tetragonal La2Rh4PdAs3 [P-4m2] by PBEsol => cell volume per atom 18 A^3/atom
monoclinic YAlCl6 [C2], +2% biaxial (001) strain at constant perpendicular cell length by rev-vdW-DF2 => E_strained − E_unstrained 2.893 meV atom⁻¹, average in-plane stress (tensile positive) 1.174 GPa
rhombohedral Fe3Ge2 [R-3m], ferromagnetic alignment by r2SCAN => DOS within ~0.2 eV of EF 0.461 states/eV per atom, spin polarisation of the electronic states near the Fermi level -10.56 %, largest atomic spin magnetic moment 2.427 μ_B
monoclinic NaPbCoH6 [Cm] by LDA (remark: doubtful: it includes the strain energy of another functional's geometry) => formation energy from the elements -0.2 eV atom⁻¹
trigonal Ca2ZnO3 [P-3m1], at the lattice parameters of Ca2CdO3 by PBEsol => stiffness matrix element C11 131.5 GPa, stiffness matrix element C12 92.17 GPa, stiffness matrix element C13 34.77 GPa, stiffness matrix element C33 181.4 GPa, stiffness matrix element C44 21.42 GPa
tetragonal PdPt4Ni3 [I4/mmm] by WC => DOS within ~0.2 eV of EF 1.486 states/eV per atom, spin polarisation of the electronic states near the Fermi level -32.83 %, largest atomic spin magnetic moment 0.767 μ_B
monoclinic Pb2Cd2BeSe5 [Cm] by r2SCAN => directionally averaged hole effective mass (harmonic mean) 0.401 m_e
VRuFeIn [F-43m] by HSE12s (remark: doubtful) => calculated minimum vertical band gap 2.043 eV
CO2 [Pa-3], -1.5% uniaxial strain along [110] by r²SCAN+D3(BJ) => E_strained − E_unstrained 0.534 meV atom⁻¹, uniaxial normal stress (compression negative) -0.283 GPa
monoclinic Sr2Pt6Sn [C2/m] by SOGGA11 => DOS within ~0.2 eV of EF 0.410 states/eV per atom
monoclinic BaGe3Te4 [Pm] by GW (G₀W₀@r²SCAN) => threshold energy for strong absorption (10 per micrometer) 1.600 eV, R at 589 nm 43.37 %, n(589 nm) 4.391, extinction coefficient at 589 nm 1.398, n(193 nm) 1.217, extinction coefficient at 193 nm 2.042
Cu3AsCl3 [Pm] by PBEsol => bulk modulus B0 32 GPa
monoclinic TaNb2Ni2Al7 [Cm] by r2SCAN => shortest Ta–X distance (X in the first shell) 2.703 Å, longest Ta–neighbour distance in the first coordination sphere 2.882 Å
hexagonal Ta3Co2Ga3 [P-62m] by PBEsol+DMFT => largest screened d-shell local moment in the paramagnetic phase 0.322 μ_B, largest unscreened (instantaneous) d-shell local moment 1.454 μ_B, quasiparticle mass renormalisation 1.298
monoclinic CaZn2S3 [C2/m] by HSE06 => min. optical phonon freq. at Γ (imag. as negative) -71.58 cm^-1
tetragonal Sc4PtAg3 [P4/mmm] by LAK (remark: doubtful: it includes the strain energy of another functional's geometry) => formation energy from the elements -0.4 eV atom⁻¹
monoclinic In2O3 [C2/m], pressurized to 5 GPa by r2SCAN => a-axis lattice constant 13.54 Å, cell parameter along the b axis 3.283 Å, c-axis length 8.248 Å, volumetric mass density 7.688 g cm⁻³, average nearest-neighbor distance 2.124 Å, shortest O–X distance (X in the first shell) 2.065 Å; vs measured: In2O3 (cubic, Ia-3) at ambient pressure: density = 7.18 g/cm³ (298 K)
Ti2InN MAX phase, under biaxial strain of -1.5% in the (0001) plane by LDA => calculated band-gap energy 0.0 eV; vs measured: unstrained Ti2InN (Cr2AlC type, P63/mmc): band gap = 0 eV (a metal, no gap)
S [C2/c], +4.5% shear strain between [010] and [001] by rev-vdW-DF2 => average electron effective mass 0.40 m_e
trigonal Pb2Bi2S5 [P3m1], ordered P3m1 structure with 36% unlike-atom pairs by rev-vdW-DF2 => cell volume per atom 26 A^3/atom
tetragonal La2YAlO6 [I4/m], at the lattice parameters of La2ScAlO6 by HSE06 => calculated minimum vertical band gap 4.861 eV
MnPt3 [P4/mmm] by r2SCAN => cell volume per atom 15 A^3/atom; vs measured: MnPt3 (Pm-3m): volume = 14.80 Å³/atom (diffraction)
orthorhombic Mg2La3AlO8 [Amm2] by MGGAC (remark: doubtful) => directionally averaged hole effective mass (harmonic mean) 2.107 m_e
MnCo2Al3 [P4/mmm] by r2SCAN (remark: doubtful: the cell isn't fully relaxed) => magnetization M 0.5 μB/atom
orthorhombic Au2HgSiSe4 [Pmn2_1] by HSE06 => calculated band-gap energy 1.3 eV
monoclinic BaSr3La2O6 [C2] by r2SCAN => DOS within ~0.4 eV of EF 0.255 states/eV per atom
phenanthrene (C14H10), pressurized to 2 GPa by HSE06+D3(BJ) => calculated band-gap energy 3.4 eV
La2SnBr2 [R-3m] by r2SCAN => calculated band-gap energy 0.4 eV
CaF2-type NiSi2, under biaxial strain of +0.75% in the (001) plane by r2SCAN => cell volume per atom 13 A^3/atom; vs measured: unstrained NiSi2 (Fm-3m): volume = 13.17 Å³/atom (diffraction)
triclinic Mg4Sn3GeAs8 [P1], uniaxially strained by +2% along [001], zero transverse strain by HSE06 => calculated band-gap energy 1.3 eV
W2CoAg [Pmm2] by MACE-MPA-0 (machine-learned potential) => cell volume per atom 15 A^3/atom
cubic ZrPt7 [Fm-3m] by LDA (VWN) => DOS within ~0.2 eV of EF 1.032 states/eV per atom